Simulation summary

Within DFT-r2SCAN, PtO2 (#227) is found to have a formation energy of -0.55 eV per atom. In experiments on PtO2 (phase not stated), the formation enthalpy is -133.3 kJ/mol, or -0.4605 eV/atom.
Within DFT-HSE06, PdPt7S8 (#81) is found to have a formation energy of -0.57 eV per atom.
CaBi2O6 (#162) was studied in DFT-r2SCAN, where its formation energy equals -1.48 eV per atom.
Within r2SCANh, NdTiTaO6 (#149) is found to have a formation energy of -3.45 eV per atom.
Within DFT-r2SCAN, Li3Sc7Ge4Mo12S42 (#1) is found to have a formation energy of -1.21 eV per atom.
Within DFT-r2SCAN, AuGaSi2Sb4 (#82) is found to have a formation energy of 0.03 eV per atom.
Within r2SCAN+rVV10, PdS2 (#14) is found to have a formation energy of -0.34 eV per atom. Experimentally, PdS2 (Pbca) has a formation enthalpy of -78 kJ/mol, or -0.27 eV per atom (give or take 0.044, at 298 K).
LuYCo4 (#71) (no spin) was studied in DFT-r2SCAN, where its formation energy equals 0.10 eV per atom.
(SF3)(BF4) (#146) was studied in r2SCAN+rVV10, where its formation energy equals -2.36 eV per atom. Measurements on (SF3)(BF4) (phase not stated) find a formation enthalpy of -2025 kJ/mol (298 K).
Within DFT-r2SCAN, Fe4Ru4AlSi7 (#215) is found to have a formation energy of -0.43 eV per atom.
Within DFT-r2SCAN, Ca7LaPt2 (#12) is found to have a formation energy of -0.49 eV per atom.
Within r2SCAN+U, Ni2O3 (#12) is found to have a formation energy of -0.90 eV per atom. When Ni2O3 (phase not stated) is measured, the formation enthalpy is -489.5 kJ/mol.
Within rev-vdW-DF2, ZrMoTe2S2 (#164) is found to have a formation energy of -0.94 eV per atom.
Within DFT-r2SCAN, ReB2-type OsB2 is found to have a formation energy of -0.22 eV per atom.
Within r2SCAN+D4, 2H-NbSe2 (#194) (no spin) is found to have a formation energy of -1.00 eV per atom.
Within r2SCAN+rVV10, In2Al2SnTe4 (#81) is found to have a formation energy of -0.38 eV per atom.
Within DFT-r2SCAN, YTaB4 (#55) is found to have a formation energy of -0.69 eV per atom.
Pd2S3 (#59) was studied in r2SCAN+rVV10, where its formation energy equals -0.27 eV per atom.
Ba4Bi2Cd2O10(O2) (#1) was studied in r2SCAN+rVV10, where its formation energy equals -1.91 eV per atom.
Ir3InB (#221) was studied in DFT-r2SCAN, where its formation energy equals -0.13 eV per atom.
Rb2Ba4Sn7Sb2O24 (#2) was studied in DFT-r2SCAN, where its formation energy equals -2.09 eV per atom.
V2Ir2Ge9 (#44) was studied in DFT-HSE06, where its formation energy equals -0.22 eV per atom.
Cu2B2Se3S (#5) was studied in DFT-HSE06, where its formation energy equals -0.29 eV per atom.
Lu2Be2CoAlO8 (#14) was studied in DFT-r2SCAN, where its formation energy equals -3.04 eV per atom.
In6WO12 (#148) was studied in DFT-r2SCAN, where its formation energy equals -1.94 eV per atom.
Within DFT-r2SCAN, Ba6Sn2NBr (R-3) is found to have a formation energy of -1.01 eV per atom.
MoTc2Ga (P42/mmc) was studied in DFT-r2SCAN, where its formation energy equals -0.14 eV per atom.
LaOS (Cmce) was studied in DFT-r2SCAN, where its formation energy equals -2.90 eV per atom.
Within DFT-HSE06, MgPtTeO6 (#150) is found to have a formation energy of -1.21 eV per atom.
Within r2SCAN+U, Cs2Mo2O7 (#9) is found to have a formation energy of -2.10 eV per atom. When Cs2Mo2O7 (phase not stated) is measured, the formation enthalpy is -550.3 kcal/mol, or -2.169 eV/atom (298.15 K, solution calorimetry).
ZnGa10Al2As2Se13 (#8) was studied in r2SCAN+rVV10, where its formation energy equals -0.70 eV per atom.
Within DFT-r2SCAN, Sr6Mg23Bi (#225) is found to have a formation energy of -0.14 eV per atom.